formula; space group; case; functional; remark; result; expt.
Hf4N4At3Br; Fmm2; -; LAK; doubtful: it includes the strain energy of another functional's geometry; energy of mixing ΔE_mix (reference states: HfNAt and HfNBr, both in space group Pmmn) -1.278 meV/atom; -
GaAlS3; Cmc21; -; HSE06+D3(BJ); -; calculated energy gap 3.4 eV; -
BaSr2MgAg2; I4mm; -; AM05; doubtful: it includes the strain energy of another functional's geometry; E_f -0.1 eV/atom; -
In2Ga2N3As; P3m1; -; r2SCAN+D4; -; atomic volume 16 Å^3/atom; -
CsZnBiF6; P312; -0.5% biaxial strain parallel to (10-10); evGW0@PBEsol; -; calculated energy gap 7.8 eV; -
MgZnHfTiN4; P2/m; +2.4% biaxial strain parallel to (001); DFT (PBEsol); -; "strain energy 16.17 meV/atom; average in-plane stress (tensile positive) 9.997 GPa"; -
MgGa2Te4; I-4; -; DFT (PBEsol); -; "C13 25.17 GPa; C33 44.78 GPa; C44 23.65 GPa; Poisson's ratio from the Hill-averaged bulk and shear moduli 0.271; polycrystalline longitudinal sound velocity 3.121 km s⁻¹; S-wave velocity of the polycrystalline material 1.750 km s⁻¹"; -
wurtzite GaP; -; P = 1.5 GPa; r2SCAN meta-GGA; -; atomic volume 20 Å^3/atom; GaP (F-43m) at ambient pressure: volume = 20.24 Å³/atom (diffraction)